Calculated properties

In experiments on CoAs2 (Pnnm), the formation enthalpy is -22 kcal/mol (marcasite, 298 K). We ran PET-OMat-S (machine-learned potential) on safflorite (cobalt diarsenide) [Pnnm, No. 58] and found that its energy of formation is -0.29 eV per atom.
When W2Ge [Ibam, No. 72] is calculated with r²SCAN, the energy of formation is 0.34 eV per atom.
Experimentally, ZnSe (F-43m) has a formation enthalpy of -160 kJ/mol, or -0.85 eV/atom (298 K, thermochemical tables). When ZnSe [P4/nmm] is calculated with PBE+D4, the energy of formation is -0.51 eV per atom.
We ran GGA-PBEsol on lanthanum metaborate [C2, No. 5] (remark: doubtful: it includes the strain energy of another functional's geometry) and found that its energy of formation is -2.78 eV per atom.
When Pb2HfRuO6 [C2/m, No. 12] is calculated with LDA (remark: doubtful: it includes the strain energy of another functional's geometry), the energy of formation is -2.02 eV per atom.
We ran LDA on SiC11 [P-6m2, No. 187] (remark: doubtful: it includes the strain energy of another functional's geometry) and found that its energy of formation is 0.64 eV per atom.
When Ge2SbGaS5 [P3m1, No. 156] is calculated with GGA-PBEsol (remark: doubtful: it includes the strain energy of another functional's geometry), the energy of formation is -0.36 eV per atom.
As measured, K2CO3 (P21/c) has a formation enthalpy of -1151 kJ/mol (298 K). When beta-dipotassium carbonate is calculated with GGA-PBE, the energy of formation is -1.80 eV per atom.
When PdNiGe [P4/nmm, No. 129] is calculated with SCAN, the energy of formation is -0.51 eV per atom.
We ran LDA on cubic BaNbO3 and found that its energy of formation is -3.19 eV per atom.
When hafnium germanate [Cmmm, No. 65] is calculated with GGA-PBE, the energy of formation is -2.52 eV per atom.
When BaCaSn2O6 [P4mm, No. 99] is calculated with SCAN (remark: doubtful: it includes the strain energy of another functional's geometry), the energy of formation is -2.41 eV per atom.
We ran PBE+D3 on In5GaAs6 [Cm, No. 8] (remark: doubtful: it includes the strain energy of another functional's geometry) and found that its energy of formation is -0.25 eV per atom.
We ran r2SCAN+rVV10 on WGe2 [I4/mmm] (remark: doubtful: it includes the strain energy of another functional's geometry) and found that its energy of formation is 0.08 eV per atom.
When Sn8S2Se3Te3 [Pmm2, No. 25] is calculated with GGA-PBEsol (remark: doubtful: it includes the strain energy of another functional's geometry), the energy of formation is -0.33 eV per atom.
When ordered Cs0.5Rb0.5F [P4/mmm, No. 123] is calculated with PBE+D3, the energy of formation is -2.95 eV per atom.